Calculated properties

Crystal; Space group; Case; Functional; Remark; Result; experiment
wurtzite Al₀.₇₅Sc₀.₂₅N with 4.17% Zn on the cation sublattice and 4.17% O on the anion sublattice; -; cell and ions relaxed to zero stress, single Al₃₄Sc₁₂Zn₂N₄₆O₂ SQS cell; PBEsol; not checked against measurements; "lattice parameter a 3.226 Å; c-axis lattice parameter 5.012 Å"; -
tetragonal YZn₁₂; I4/mmm; -; r2SCAN; -; "lattice parameter a 8.747 Å; c-axis lattice parameter 5.131 Å"; a = 8.875, c = 5.192 Å (diffraction)
wurtzite Al₀.₇₅Sc₀.₂₅N with Ca on 12.5% of the cation sites and compensating vacancies on 4.17% of the N sites; -; cell and ions relaxed to zero stress, single Al₃₀Sc₁₂Ca₆N₄₆ SQS cell; r²SCAN+rVV10; not checked against measurements; "lattice parameter a 3.324 Å; c-axis lattice parameter 4.943 Å"; -
cubic (B1) Al₀.₇₅Sc₀.₂₅N with 12.5% Zn on the cation sublattice and 4.17% compensating vacancies on the N sublattice; -; cell and ions relaxed to zero stress, single Al₃₀Sc₁₂Zn₆N₄₆ SQS cell; PBEsol; not checked against measurements; lattice parameter a 4.206 Å; -
Be-doped rock-salt MgO (2 Be replacing Mg in 16 formula units); -; lowest arrangement found, stress-free, space group Cc, pseudocubic axes a ≤ b ≤ c; PBEsol; not checked against measurements; "lattice parameter a 4.174 Å; cell length b 4.186 Å; c-axis lattice constant 4.214 Å; unit-cell volume per formula unit (V/Z) 18.41 Å3; largest deviation of α, β or γ from 90° 0.5 deg"; -
polar orthorhombic (Pca21) ZrO2 with Y on 3.12% of the cation sites and Ta on 3.12% of the cation sites; -; stress-free, one quasi-random Zr30YTaO64 cell; r2SCAN; not checked against measurements; "lattice parameter a 5.290 Å; b-axis length 5.076 Å; c-axis lattice parameter 5.102 Å"; -
rs-AlN with 16.7 cation% Lu; -; cell and ions relaxed to zero stress, single Al₄₀Lu₈N₄₈ SQS cell; LDA; not checked against measurements; lattice parameter a 4.158 Å; -
wurtzite-structure GaN containing 8.33 at.% strontium and 8.33 at.% titanium relative to total cations; -; cell and ions relaxed to zero stress, single Ga₄₀Sr₄Ti₄N₄₈ SQS cell; r²SCAN+rVV10; not checked against measurements; "lattice parameter a 3.253 Å; c-axis lattice parameter 5.237 Å"; -
trigonal Ti₃O; P3̄1c; -; r2SCAN; -; "lattice parameter a 5.133 Å; c-axis lattice parameter 9.467 Å"; a = 5.141, c = 9.533 Å (298 K)
Lu-doped layered hexagonal Al₀.₇₅Sc₀.₂₅N (8.33% of cation sites, layers held flat); -; cell and ions relaxed to zero stress, single Al₃₂Sc₁₂Lu₄N₄₈ SQS cell; LDA; not checked against measurements; "lattice parameter a 3.423 Å; c-axis lattice parameter 4.265 Å"; -
ZrO₂ in the polar orthorhombic (Pca2₁) phase with anion-site N (3.12%) and compensating vacancies on 1.56% of the O sites; -; (001)-oriented film, +2% biaxial strain, Zr₃₂O₆₁N₂ supercell; r²SCAN+rVV10; not checked against measurements; "lattice parameter a 5.372 Å; b-axis length 5.166 Å; c-axis lattice parameter 5.043 Å"; -
anatase-type TiO₂ containing 1 interstitial H and 1 Ti-site Gd for every 8 formula units; -; most stable arrangement identified, P1 cell fully relaxed at 0 GPa, ideal anatase axis convention with a ≤ b; LDA; not checked against measurements; "lattice parameter a 3.717 Å; cell length b 3.729 Å; c-axis lattice constant 10.143 Å; unit-cell volume per formula unit (V/Z) 35.13 Å3; largest deviation of α, β or γ from 90° 1.5 deg"; -
wurtzite-structure AlN containing 16.7 at.% zinc and 16.7 at.% hafnium relative to total cations; -; (0001) thin film under -3% biaxial strain, one quasirandom Al₃₂Zn₈Hf₈N₄₈ supercell; r2SCAN; not checked against measurements; "lattice parameter a 3.122 Å; c-axis lattice parameter 5.195 Å"; -
(112̄0)-oriented 180° domain wall in Ga₀.₇₅₀Sc₀.₂₅₀N with the wurtzite structure; -; a-plane (armchair) inversion domain boundary, one random occupation of 240 lattice sites; r²SCAN+rVV10; -; "monodomain lattice parameter a 3.264 Å; single-domain lattice constant c 5.208 Å"; -
wurtzite-structure AlN containing 12.5 at.% calcium and 12.5 at.% tin relative to total cations; -; cell and ions relaxed to zero stress, single Al₃₆Ca₆Sn₆N₄₈ SQS cell; LDA; not checked against measurements; "lattice parameter a 3.217 Å; c-axis lattice parameter 5.109 Å"; -
anatase TiO₂ with 6 Ti replaced by Sn in a supercell of 8 formula units; -; one special quasirandom structure, stress-free, space group C2/m, axes of the ideal anatase cell ordered a ≤ b; PBEsol; not checked against measurements; "lattice parameter a 3.926 Å; cell length b 3.945 Å; c-axis lattice constant 10.215 Å; unit-cell volume per formula unit (V/Z) 39.55 Å3; largest deviation of α, β or γ from 90° 0.2 deg"; -